First-principles data

| Compound | Space group | Case | Method | Remark | Result | observed |
|---|---|---|---|---|---|---|
| ZrMg₂SiO₆ | #146 | - | rigid-ion Morse (force field) | - | bulk modulus 158 GPa | - |
| Li₂Na₂TeSe | #160 | - | LDA | - | elastic constant C13 20.46 GPa; elastic constant C33 46.30 GPa; elastic constant C44 15.13 GPa | - |
| Ge5Si3 | P3m1 | +1.6% uniaxial strain along [1-100] | SevenNet-0 (machine-learned potential) | - | energy relative to the unstrained cell 1.331 meV/atom; uniaxial stress, positive in tension 1.199 GPa | - |
| Dion–Jacobson rubidium calcium niobate | - | - | PBE | - | lattice constant a 3.936 Å; lattice constant c 15.24 Å; density 4.250 g/cm³; mean distance to the nearest neighbour 2.076 Å | a = 3.859, c = 14.911 Å (298 K, diffraction) |
| AlGaHfMoO8 | Cm | -2.4% biaxial strain in the (010) plane | PBEsol | doubtful | mean electron mass 1.48 electron masses | - |
| Hf2Zr2Se5Te3 | Pm | - | PBE+D3(BJ) | - | density of states within about 0.4 eV of the Fermi level 0.228 states/eV per atom | - |
| Ta₃AgO₈ | #59 | - | PBEsol | doubtful | hole mass (harmonic mean over directions) 3.394 m_e | - |
| Hf₂VSe₆ | #164 | - | LDA | - | density of states within about 0.2 eV of the Fermi level 0.311 states/eV per atom; spin polarisation near the Fermi level 56.80 %; largest spin moment on one atom 1.202 μB | - |
| MgZn4O5 | R-3m | - | rigid-ion Morse (force field) | - | shear modulus (Hill average) 110.9 GPa; Young's modulus (Hill average) 277.6 GPa; elastic constant C11 338.4 GPa; elastic constant C12 113.3 GPa; elastic constant C13 106.1 GPa; elastic constant C33 345.6 GPa | - |
| Ga₄CaO₇ | #15 | (001) in-plane biaxial strain of -2% | PBE+D3 | - | calculated band gap 2.60 eV | - |
| BiLi₂SbO₆ | #146 | ε_biax = +1.6% in the (0001) plane, all other strains zero | PBEsol | - | mean electron mass 0.43 electron masses | - |
| rutile tungsten dioxide | #136 | (110) in-plane biaxial strain of -1% | PBEsol | - | volume 10.7 Å³ per atom | unstrained WO2 (P21/c): volume 11.09 Å³/atom (diffraction) |
| Sc2InAlN4 | C2/m | - | PBE | - | bulk modulus 193 GPa | - |
| CoRh | #156 | - | MACE-MPA-0 (machine-learned potential) | without LO-TO splitting | top optical phonon 253 cm⁻¹ | - |
| BaSnN2C2S2Cl2 | Pm | +1.6% biaxial strain in the (001) plane | PBEsol | - | energy relative to the unstrained cell 1.274 meV/atom; mean in-plane stress, positive in tension 0.658 GPa | - |
| WS2 | - | sheet, +1% uniaxial strain along a shortest lattice vector, other dimensions held | HSE06 | - | calculated band gap 2.19 eV | - |
| HfGeO4 | Pc | - | GW (G0W0 from PBE) | - | calculated smallest direct gap 5.853 eV | - |
| Cr₂Cs₃O₂F₇ | #15 | - | PBE+U | - | largest spin moment on one atom 2.170 μB | - |
| CsRb3Se6 | Cm | -1.5% biaxial strain in the (001) plane | PBEsol | - | energy relative to the unstrained cell 1.674 meV/atom; mean in-plane stress, positive in tension -0.525 GPa | - |
| dolomite-type SrB₂SnO₆ | - | (0001) in-plane biaxial strain of +3% | PET-MAD-S 1.6 (machine-learned potential) | - | volume 12.1 Å³ per atom | unstrained SrB2SnO6 (R-3): volume 11.82 Å³/atom (diffraction) |
| Ga₂InN₃ | #119 | - | r2SCAN | - | lattice constant a 3.285 Å; lattice constant c 14.10 Å; density 6.471 g/cm³; mean distance to the nearest neighbour 1.992 Å | - |
| cubic diamond (carbon) | - | (001) in-plane biaxial strain of -3% | MACE-MPA-0 (machine-learned potential) | - | volume 5.5 Å³ per atom | unstrained C (Fd-3m): volume 5.67 Å³/atom (diffraction) |
| Sn₇SSe₃Te₃ | #8 | - | PBEsol | - | energy of formation -0.36 eV per atom | - |
| AgCu2Cl3 | I-4m2 | - | PBEsol | doubtful: the gap is so narrow that the bands may be inverted | hole mass (harmonic mean over directions) 0.531 m_e | - |
| Sn₂CoFe | #191 | ε_biax = +3.6% in the (0001) plane, all other strains zero | PBE | - | mean distance to the nearest neighbour 2.675 Å; shortest distance from Fe to its first shell of neighbours 2.738 Å; longest distance from Fe to its first shell of neighbours 2.753 Å | - |
| Nb4Al3C6 | P63/mmc | - | PBEsol | - | energy of formation -0.39 eV per atom | - |
| CaTiO₃ (calcium titanate) | #221 | with the lattice vectors of SrTiO₃ | revTPSS | - | shear modulus (Hill average) 100.3 GPa; Young's modulus (Hill average) 247.5 GPa; elastic constant C11 304.0 GPa; elastic constant C12 79.90 GPa; elastic constant C44 93.18 GPa | CaTiO3 (perovskite, Pnma): shear modulus 104 GPa (isotropic aggregate value) |
| ZrNiSi4 | R-3m | - | PET-OMat-S (machine-learned potential) | - | volume 15.9 Å³ per atom | - |
| Sn₂CdMgBa₄ | #166 | - | SevenNet-0 (machine-learned potential) | - | lowest optical phonon at the zone centre (negative if imaginary) 27.78 cm⁻¹ | - |
| Pb₂STe | #25 | (100) in-plane biaxial strain of +3% | r2SCAN | - | calculated band gap 0.67 eV | - |
| Zn₄MgCaAs₄ | #10 | shear strain of +2.25% between the [100] and [010] directions | PBEsol | without LO-TO splitting | top optical phonon 233 cm⁻¹ | - |
| Mg6S3Te2Se | P31m | +1% biaxial strain in the (0001) plane | LDA | - | volume 25.9 Å³ per atom | - |